InSe (indium selenide) (C2/m), -0.75% equibiaxial strain in (100) by HSE06+D3 → volume 27.9 Å³/atom
Pd-Sn compound PdSn (Cmcm) by DFT (LDA) → lowest optical phonon at the zone centre (negative if imaginary) 73.36 cm⁻¹
zinc-blende SrO (F-43m) by DFT-r2SCAN → static dielectric constant 6.8 [measured: SrO (Fm-3m): static permittivity = 13.3 (273 K, dielectric measurement at 2 MHz)]
RbCu₃SSe (P3m1), in the unit cell of CsCu₃SSe by r2SCAN+SOC → calculated band gap 1.63 eV
LiAgSO₄ (I4̄) by TM → electron effective mass 0.60 m_e
InAsO₄ (I4₁/a) by G0W0+BSE → refractive index at 589 nm with excitons 2.015
Pt₂B (platinum boride) (Pnnm) by DFT-PBEsol → density of states within about 0.2 eV of the Fermi level 0.242 states/eV per atom, shear modulus (Hill average) 61.82 GPa, Young's modulus (Hill average) 171.5 GPa, Poisson's ratio (Hill average) 0.387, longitudinal speed of sound in a polycrystal 4.416 km/s, transverse speed of sound in a polycrystal 1.893 km/s
Nb-Cu compound NbCu₃ (P6₃/mmc) by PET-OMat-S (machine-learned potential) → formation energy 0.17 eV/atom